DFT results

When MnKCsH6(110) surface (space group F-43m) (9.0 Å slab) is calculated with PBE, the net moment is 0.33 μB per atom.

We ran PET-MAD-S 1.6+D3(BJ) (machine-learned potential) on a sheet of rhombohedral Sb2Se3 (N = 2 layers) and found that its cleavage energy is 0.37 J/m².

In the lab, bulk Si (4-layer polytype, P63/mmc) shows a band gap of 1.2 eV (optical transmission). When 2H-Si(0001) surface (H-terminated 15.8 Å slab) is calculated with HSE06@PBE, the theoretical band gap is 1.23 eV.

When ZrGe2SiO8(100) surface (space group Cmmm) (9.3 Å slab) is calculated with r2SCAN, the ionization potential is 7.15 eV.

We ran r2SCAN on AuK3Ge4(100) surface (space group Pmmn) (6.6 Å slab) (remark: doubtful: it includes the strain energy of another functional's geometry) and found that its surface energy is 0.31 J/m².

We ran PET-MAD-S 1.6 (machine-learned potential) on Ga2C3N6 (space group R-3c) and found that its energy of formation is -0.13 eV per atom.

We ran PBE+D3(BJ) on a sheet of TlGaGe2Te2 (space group R3m) (1 layer) and found that its cleavage energy is 0.35 J/m².

When TaHf4C5 (space group I4/m) is calculated with r2SCAN, the energy of formation is -1.12 eV per atom.

When NbSnSeS3 (space group Pm) is calculated with PBE+D3(BJ), the volume is 21.9 Å³ per atom.

We ran PET-OMat-S (machine-learned potential) on CuPt-ordered GaP0.5As0.5 and found that its volume is 22.3 Å³ per atom.

We ran MACE-MPA-0 (machine-learned potential) on GaAlCoZr6 (space group P-6) and found that its shear modulus (Hill average) is 45.42 GPa, its Young's modulus (Hill average) is 119.6 GPa, its highest zone-centre vibration of the computed cell is 240.3 cm⁻¹, its energy of mixing from Zr6CoAl2 and Zr6CoGa2 in the P-62m structure is 0.297 meV/atom, its Poisson's ratio (Hill average) is 0.316 and its longitudinal speed of sound in a polycrystal is 5.092 km/s.

When VPd3Ni2Si3 (space group Amm2) is calculated with SevenNet-l3i5 (machine-learned potential), the volume is 13.3 Å³ per atom.